- monoclinic Ti₃SrBa₂O₉ (space group Pm, monoclinic): rigid-ion Morse (force field) (remark: doubtful; without LO-TO splitting) highest zone-center phonon frequency 698 cm⁻¹
- CsCl-type TiCo: PBEsol (remark: without LO-TO splitting) highest zone-center phonon frequency 238 cm⁻¹
- BaAl2HfO6 (space group P4/mmm): MACE-MPA-0 (machine-learned potential) (remark: without LO-TO splitting) highest zone-center phonon frequency 842 cm⁻¹
- rhombohedral CdEuSTe (space group R3m, rhombohedral): PBE (remark: without LO-TO splitting) highest zone-center phonon frequency 170 cm⁻¹
- tetragonal Nb₂NiSe₆ (space group P4₂/mnm, tetragonal): PET-OMat-S (machine-learned potential) (remark: without LO-TO splitting) highest zone-center phonon frequency 286 cm⁻¹
- triclinic Si₂GeN₄ (space group P1, triclinic): PBEsol (remark: without LO-TO splitting) highest zone-center phonon frequency 999 cm⁻¹
- monoclinic Co₃FeB₄ (space group Cm, monoclinic): MACE-MPA-0 (machine-learned potential) (remark: without LO-TO splitting) highest zone-center phonon frequency 703 cm⁻¹
- monoclinic ordered Cd₀.₇₅Zn₀.₂₅Se (space group Cm, monoclinic): LDA (remark: without LO-TO splitting) highest zone-center phonon frequency 227 cm⁻¹
- tetragonal ordered Ge₀.₁₂₅Si₀.₈₇₅ (space group P4̄m2, tetragonal), under biaxial strain of -3% in the (001) plane: PBE (remark: without LO-TO splitting) highest zone-center phonon frequency 516 cm⁻¹
- rhombohedral BiAlO3 (space group R3c): PBE (remark: without LO-TO splitting) highest zone-center phonon frequency 696 cm⁻¹
- orthorhombic SnSi₅ (space group Imm2, orthorhombic): BLYP (remark: without LO-TO splitting) highest zone-center phonon frequency 465 cm⁻¹
- Hf2Ti2VN5 (space group R3m): SevenNet-0 (machine-learned potential) (remark: without LO-TO splitting) highest zone-center phonon frequency 538 cm⁻¹
- orthorhombic TaScO₄ (space group Cmmm, orthorhombic), under biaxial strain of -2% in the (100) plane: PBEsol (remark: without LO-TO splitting) highest zone-center phonon frequency 838 cm⁻¹
- rhombohedral GaBP₂ (space group R3m, rhombohedral), uniaxial strain ∥ [0001]: +1%: LDA (remark: without LO-TO splitting) highest zone-center phonon frequency 719 cm⁻¹
- orthorhombic SeMoO₆ (space group Cmmm, orthorhombic): PET-MAD-S 1.6 (machine-learned potential) (remark: without LO-TO splitting) highest zone-center phonon frequency 1012 cm⁻¹
- orthorhombic TaSc₃O₇ (space group Cmmm, orthorhombic): MACE-MPA-0+D3(BJ) (machine-learned potential) (remark: without LO-TO splitting) highest zone-center phonon frequency 907 cm⁻¹
- Cd2SeTe (space group R3m), -2% biaxial strain in the (0001) plane: PBE+D3(BJ) (remark: without LO-TO splitting) highest zone-center phonon frequency 181 cm⁻¹
- double perovskite Cs2AgInF6 (space group Fm-3m): PBEsol (remark: without LO-TO splitting) highest zone-center phonon frequency 472 cm⁻¹
- 2H-WSSe, +1.5% [11̄00]/[112̄0] shear strain: PET-MAD-S 1.6+D3(BJ) (machine-learned potential) (remark: without LO-TO splitting) highest zone-center phonon frequency 414 cm⁻¹ [experiment: WSSe (Janus 2H-type monolayer, P3m1): highest zone-centre phonon = 420 cm⁻¹ (monolayer, 298 K, Raman)]
- rhombohedral ordered In₀.₅Ga₀.₅S (space group R3m, rhombohedral): PBE+D3(BJ) (remark: without LO-TO splitting) highest zone-center phonon frequency 322 cm⁻¹
- hexagonal ordered Hg₀.₅Zn₀.₅S (space group P6̄m2, hexagonal): LDA (remark: without LO-TO splitting) highest zone-center phonon frequency 304 cm⁻¹
- HfCoSi (space group F-43m): MACE-MPA-0 (machine-learned potential) (remark: without LO-TO splitting) highest zone-center phonon frequency 286 cm⁻¹
- orthorhombic Ga₃AsSb₂ (space group Imm2, orthorhombic): PET-OMAD-S (machine-learned potential) (remark: without LO-TO splitting) highest zone-center phonon frequency 246 cm⁻¹
- cubic CdTe, under biaxial strain of +0.75% in the (001) plane: LDA (remark: without LO-TO splitting) highest zone-center phonon frequency 150 cm⁻¹ [experiment: unstrained CdTe (F-43m): highest zone-centre phonon = 141 cm⁻¹ (Raman scattering)]
- tetragonal InSc₂N₃ (space group I4/mmm, tetragonal): PBEsol (remark: without LO-TO splitting) highest zone-center phonon frequency 571 cm⁻¹
- AuCs (space group Pm-3m): PET-MAD-S 1.6 (machine-learned potential) (remark: without LO-TO splitting) highest zone-center phonon frequency 58 cm⁻¹
- trigonal Mg₂PI (space group P3m1, trigonal): PBE (remark: without LO-TO splitting) highest zone-center phonon frequency 307 cm⁻¹
- monoclinic AlCuSSe (space group Cc, monoclinic): PET-MAD-S 1.6+D3(BJ) (machine-learned potential) (remark: without LO-TO splitting) highest zone-center phonon frequency 432 cm⁻¹
- NiAs-type NiBi (space group P63/mmc): r2SCAN (remark: without LO-TO splitting) highest zone-center phonon frequency 209 cm⁻¹
- tetragonal AgCuCl₂ (space group P4/mmm, tetragonal): PBE (remark: without LO-TO splitting) highest zone-center phonon frequency 205 cm⁻¹
- hexagonal Ru₃LaSi₂ (space group P6/mmm, hexagonal), under 4 GPa pressure: r2SCAN (remark: doubtful: it relaxed to a cell whose proportions differ from the given one's by over 8%; without LO-TO splitting) highest zone-center phonon frequency 460 cm⁻¹
- trigonal CuAgNi (space group P3m1, trigonal): EAM (force field) (remark: without LO-TO splitting) highest zone-center phonon frequency 232 cm⁻¹